Within r2SCAN+rVV10, Ba3AuI5 (Pnma) is found to have a calculated smallest valence-to-conduction band separation at the same k-point of 1.90 eV.

Within HSE, Cd3S2Cl2 (R-3m) is found to have a calculated smallest valence-to-conduction band separation at the same k-point of 2.54 eV.

In experiments on ZnTe (F-43m), the band gap is 2.28 eV (zincblende, 300 K) and the band gap is 2.26 eV (cubic, 300 K). sphalerite ZnTe was studied in HSE, where its calculated smallest valence-to-conduction band separation at the same k-point equals 2.32 eV and its calculated band gap including spin-orbit coupling equals 2.02 eV.

Within HSE, Ba3Sr4O7 (Immm) is found to have a calculated smallest valence-to-conduction band separation at the same k-point of 3.86 eV.

Within HSE, As2S9 (R32) is found to have a calculated smallest valence-to-conduction band separation at the same k-point of 3.14 eV.

Within HSE, LuIn3O6 (R32) is found to have a calculated smallest valence-to-conduction band separation at the same k-point of 3.05 eV and a calculated band gap including spin-orbit coupling of 3.02 eV.

Within HSE, Be4ZrN4 (P2/c) is found to have a calculated smallest valence-to-conduction band separation at the same k-point of 3.41 eV.

La6SnTe7 (P21) was studied in HSE, where its calculated smallest valence-to-conduction band separation at the same k-point equals 0.50 eV.

Within HSE, CsMgBeClF4 (R3m) is found to have a calculated smallest valence-to-conduction band separation at the same k-point of 7.11 eV and a mass density of 3.56 g/cm³.

Within HSE, CuZrNS (R-3m) is found to have a calculated smallest valence-to-conduction band separation at the same k-point of 1.72 eV.

Within HSE, LaPS (Pnma) is found to have a calculated smallest valence-to-conduction band separation at the same k-point of 1.28 eV and a calculated band gap including spin-orbit coupling of 0.76 eV.

Ca2Sc2O5 (P-3m1) was studied in HSE, where its calculated smallest valence-to-conduction band separation at the same k-point equals 5.40 eV.

Within HSE, Y2(SO4)3 (R-3c) is found to have a calculated smallest valence-to-conduction band separation at the same k-point of 7.78 eV.

Si6C6H7 (Cc) was studied in HSE, where its calculated smallest valence-to-conduction band separation at the same k-point equals 3.71 eV.

Within HSE, Mg11Al6Ti6O32 (R32) is found to have a calculated smallest valence-to-conduction band separation at the same k-point of 5.27 eV, a mass density of 3.59 g/cm³ and an energy above the lowest-energy combination of other phases of 25 meV per atom.

When Ag2GeS3 (Cmc21) is measured, the smallest direct gap is 2.13 eV (powder, UV-vis diffuse reflectance) and the band gap is 1.98 eV (optical absorption edge). Within HSE, Ag2GeS3 (Cmc21) is found to have a calculated smallest valence-to-conduction band separation at the same k-point of 1.83 eV and a calculated band gap including spin-orbit coupling of 1.64 eV.

Measurements on Dy2O3 (Ia-3) find a band gap of 4.9 eV (optical edge). Dy2O3 (R-3m) was studied in HSE (remark: 4f levels left out), where its calculated smallest valence-to-conduction band separation at the same k-point equals 4.77 eV.

NaAgAu2Hf2O6 (C2/m) was studied in HSE, where its calculated smallest valence-to-conduction band separation at the same k-point equals 3.01 eV and its calculated band gap including spin-orbit coupling equals 2.91 eV.

K2Ni2Si2O7 (P63/mcm) was studied in r2SCAN+U, where its calculated smallest valence-to-conduction band separation at the same k-point equals 4.32 eV.

Within HSE, BaTiTeO6 (Pnma) is found to have a calculated smallest valence-to-conduction band separation at the same k-point of 3.55 eV and a calculated band gap including spin-orbit coupling of 3.46 eV.

When K2ZnO2 (Ibam) is measured, the density is 3.36 g/cm³ (orthorhombic). Within HSE, K2ZnO2 (Ibam) is found to have a calculated smallest valence-to-conduction band separation at the same k-point of 3.62 eV, a mass density of 3.44 g/cm³ and an energy above the lowest-energy combination of other phases of -16 meV per atom.

In the lab, LiNbO3 (R3c) shows a smallest direct gap of 4.0 eV (single crystal, 298 K, direct transition) and an optical gap of 3.7 eV (298 K). paraelectric LiNbO3 (R-3c) was studied in HSE, where its calculated smallest valence-to-conduction band separation at the same k-point equals 4.05 eV and its calculated band gap including spin-orbit coupling equals 3.94 eV.

SbO2(OH) (P-1) was studied in r2SCAN+D4, where its calculated smallest valence-to-conduction band separation at the same k-point equals 2.81 eV.

Within HSE, Be2InTaN4 (I-42m) is found to have a calculated smallest valence-to-conduction band separation at the same k-point of 4.57 eV and a calculated band gap including spin-orbit coupling of 3.61 eV.

KZn2ScSe4 (P-3m1) was studied in HSE, where its calculated smallest valence-to-conduction band separation at the same k-point equals 2.45 eV, its calculated band gap including spin-orbit coupling equals 2.21 eV, its mass density equals 4.43 g/cm³ and its energy above the lowest-energy combination of other phases equals 35 meV per atom.

In experiments on Co2O3 (phase not stated), the density is 5.18 g/cm³ (given as specific gravity). corundum-type Co2O3 was studied in HSE, where its calculated smallest valence-to-conduction band separation at the same k-point equals 3.79 eV, its mass density equals 6.58 g/cm³ and its energy above the lowest-energy combination of other phases equals 87 meV per atom.

WTeSe (P63mc) was studied in HSE, where its calculated smallest valence-to-conduction band separation at the same k-point equals 1.71 eV and its calculated band gap including spin-orbit coupling equals 1.13 eV.

Within HSE, RbBiO2 (C2/c) is found to have a calculated smallest valence-to-conduction band separation at the same k-point of 3.17 eV, a calculated band gap including spin-orbit coupling of 3.11 eV, a mass density of 6.13 g/cm³ and an energy above the lowest-energy combination of other phases of -27 meV per atom.

CsBaCaH3S (P4/nmm) was studied in HSEsol, where its calculated smallest valence-to-conduction band separation at the same k-point equals 3.62 eV, its calculated band gap including spin-orbit coupling equals 3.56 eV, its mass density equals 3.59 g/cm³ and its energy above the lowest-energy combination of other phases equals 18 meV per atom.

Within HSE, Li2BeO2 (P21/c) is found to have a calculated smallest valence-to-conduction band separation at the same k-point of 7.56 eV.

Within HSE, Sr12Ga8Al6O32Te (I-4) is found to have a calculated smallest valence-to-conduction band separation at the same k-point of 2.35 eV and a calculated band gap including spin-orbit coupling of 2.16 eV.

Within HSE, BaCa2Zn3Te2O12 (I41/acd) is found to have a calculated smallest valence-to-conduction band separation at the same k-point of 3.96 eV.